With r²SCAN, we obtain for Al3GaN4 (Pm) a net spin moment of 0.0 μB per atom.

Calculations on TiTaSi (Fddd) with r2SCAN+DMFT at 600 K with a fixed double counting yield a smaller of the magnetic-ion shares of the valence and conduction band edge states in DMFT, taken as 0 when no gap exists or a wide band sets it of 0.00 %.

With PBEsol+DMFT at 600 K with a fixed double counting, we obtain for Ba2RhGe (R3m) a smaller of the magnetic-ion shares of the valence and conduction band edge states in DMFT, taken as 0 when no gap exists or a wide band sets it of 0.00 %.

When ScB2 (P6/mmm) is measured, the Young's modulus is 480 GPa (experiment quoted from Levchenko et al.). Calculations on AlB2-type ScB2 (P6/mmm) with r²SCAN yield an elastic shear modulus of 204 GPa and a Young's modulus E of 455 GPa.